Hg₃ZnSTe₃ [R3m]
functional: MACE-MPA-0 (machine-learned potential)
lowest zone-center optical phonon frequency (negative if imaginary): 21.21 cm-1

AlBr₂ [C2/m]
functional: PBEsol+D4
remark: doubtful: it relaxed to a cell whose proportions differ from the given one's by over 8%
lowest zone-center optical phonon frequency (negative if imaginary): 29.81 cm-1

InAl₃P₃As [Pmm2]
functional: DFT-PBEsol
lowest zone-center optical phonon frequency (negative if imaginary): 69.93 cm-1
ε_∞ (isotropic average): 9.197
zero-frequency electronic refractive index (directional average): 3.033

Zr₃NiO [Cmcm], ε_biax = +2% in the (001) plane
functional: DFT-HSE06
lowest zone-center optical phonon frequency (negative if imaginary): 81.04 cm-1

CaVZnF₆ [P312], under biaxial strain of +3.6% in the (0001) plane, other dimensions fixed
functional: DFT-HSE06
lowest zone-center optical phonon frequency (negative if imaginary): 128.4 cm-1

CdZn₃Se₂Te₂ [Pm], ε_biax = -3.6% in the (010) plane
functional: Stillinger-Weber (force field)
lowest zone-center optical phonon frequency (negative if imaginary): 70.58 cm-1

AgCu₂PS₄ [Pmn2₁], uniaxial strain ∥ [010]: +1.6%
functional: DFT-PBEsol
lowest zone-center optical phonon frequency (negative if imaginary): 42.97 cm-1

NbPtZn [P6̄m2]
functional: GAM
lowest zone-center optical phonon frequency (negative if imaginary): 64.11 cm-1

CaPtSiGe₂ [I4mm], ε_biax = +1.2% in the (110) plane
functional: PET-OMat-S (machine-learned potential)
lowest zone-center optical phonon frequency (negative if imaginary): 74.44 cm-1

Ag7Sn [Fm-3m]
functional: MACE-MPA-0 (machine-learned potential)
lowest zone-center optical phonon frequency (negative if imaginary): 59.99 cm-1

ordered Cs₀.₄Li₀.₆I [C2/m], P = 2 GPa
functional: DFT-r2SCAN
lowest zone-center optical phonon frequency (negative if imaginary): 34.63 cm-1

TaWMoN₃ [R3]
functional: DFT-HSE06
lowest zone-center optical phonon frequency (negative if imaginary): 162.9 cm-1

Nb₄B₂SnTe [P6̄m2], uniaxial strain ∥ [112̄0]: +2.4%
functional: DFT-PBEsol
lowest zone-center optical phonon frequency (negative if imaginary): 89.39 cm-1

LaY₂O₄I [P4/mmm], keeping the LaSb₂O₄I lattice
functional: DFT-r2SCAN
lowest zone-center optical phonon frequency (negative if imaginary): 16.65 cm-1

CuAu-ordered CuInS₂ [P4̄m2]
functional: DFT-r2SCAN
lowest zone-center optical phonon frequency (negative if imaginary): 65.99 cm-1
Tr(κ_L)/3 at room temperature: 10.04 W/m·K
lattice thermal conductivity perpendicular to the c axis at room temperature: 10.46 W/m·K
lattice thermal conductivity parallel to c (300 K): 9.215 W/m·K
isotropic average of the lattice thermal conductivity tensor at room temperature in the absence of isotopic disorder: 10.10 W/m·K
measured: CuInS2 (chalcopyrite, I-42d): thermal conductivity 0.037 W/(cm K)

NaLiIn₂Se₄ [I4̄]
functional: DFT-PBEsol
lowest zone-center optical phonon frequency (negative if imaginary): 49.72 cm-1
ε_∞ (isotropic average): 5.683
zero-frequency electronic refractive index (directional average): 2.384
birefringence Δn (n_e − n_o): 0.090

Cu₂O [Fm3̄m]
functional: MACE-MPA-0 (machine-learned potential)
lowest zone-center optical phonon frequency (negative if imaginary): -237.2 cm-1

AgAlS₂ [P3m1], ε_biax = +1% in the (101̄0) plane
functional: PET-OMAD-S (machine-learned potential)
lowest zone-center optical phonon frequency (negative if imaginary): 46.11 cm-1

IrNiSi₂ [Pmc2₁]
functional: MACE-MPA-0 (machine-learned potential)
lowest zone-center optical phonon frequency (negative if imaginary): 89.15 cm-1

Ta₄Cu₃ [P6/mmm]
functional: PET-MAD-S 1.6 (machine-learned potential)
lowest zone-center optical phonon frequency (negative if imaginary): 110.3 cm-1

Be₄CdTe₅ [I4̄m2]
functional: GFN1-xTB (tight binding)
lowest zone-center optical phonon frequency (negative if imaginary): 47.18 cm-1

La₄O₄TeS [Cmmm]
functional: DFT-PBEsol
lowest zone-center optical phonon frequency (negative if imaginary): 48.14 cm-1

TiSiO4 [P63mc]
functional: GAM
lowest zone-center optical phonon frequency (negative if imaginary): -34.57 cm-1
ε_∞ (isotropic average): 2.610
zero-frequency electronic refractive index (directional average): 1.616
birefringence Δn (n_e − n_o): 0.004

Sr₂As₂O₂S₃ [C2/m]
functional: DFT-r2SCAN
lowest zone-center optical phonon frequency (negative if imaginary): -163.7 cm-1
ε_∞ (isotropic average): 8.574
zero-frequency electronic refractive index (directional average): 2.928

Na₂TlTaSe₄ [I4̄2m]
functional: r²SCAN+D3(BJ)-ATM
lowest zone-center optical phonon frequency (negative if imaginary): 35.99 cm-1
ε_∞ (isotropic average): 6.144
zero-frequency electronic refractive index (directional average): 2.479
birefringence Δn (n_e − n_o): 0.137

MgCd₃S₂Se₂ [Fmm2]
functional: PET-OMat-S (machine-learned potential)
lowest zone-center optical phonon frequency (negative if imaginary): 52.03 cm-1
Tr(κ_L)/3 at room temperature: 5.618 W/m·K
isotropic average of the lattice thermal conductivity tensor at room temperature in the absence of isotopic disorder: 5.762 W/m·K

In₆AsPS₄ [C2/m]
functional: DFT-r2SCAN
lowest zone-center optical phonon frequency (negative if imaginary): 59.06 cm-1

hexagonal LiIO₃
functional: DFT-PBEsol
lowest zone-center optical phonon frequency (negative if imaginary): 111.7 cm-1
Tr(κ_L)/3 at room temperature: 2.461 W/m·K
lattice thermal conductivity perpendicular to the c axis at room temperature: 2.354 W/m·K
lattice thermal conductivity parallel to c (300 K): 2.675 W/m·K
isotropic average of the lattice thermal conductivity tensor at room temperature in the absence of isotopic disorder: 2.466 W/m·K
measured: thermal conductivity 1.27 W/(m K) (in the basal plane, 300 K), thermal conductivity 1.27 W/(m K) (in the basal plane, 298 K), thermal conductivity 0.65 W/(m K) (along c, 298 K)

SrSn₂Bi [P4/mmm]
functional: vdW-DF3-opt1
lowest zone-center optical phonon frequency (negative if imaginary): 17.79 cm-1

NbMo3Pd8 [C2/m]
functional: DFT-PBEsol
lowest zone-center optical phonon frequency (negative if imaginary): 93.70 cm-1

CsIrSe₂ [P3̄m1], keeping the CsIrS₂ lattice
functional: SevenNet-l3i5 (machine-learned potential)
lowest zone-center optical phonon frequency (negative if imaginary): 63.84 cm-1

Ni₂Ga [I4/mcm], P = 8 GPa
functional: DFT-PBEsol
lowest zone-center optical phonon frequency (negative if imaginary): -29.50 cm-1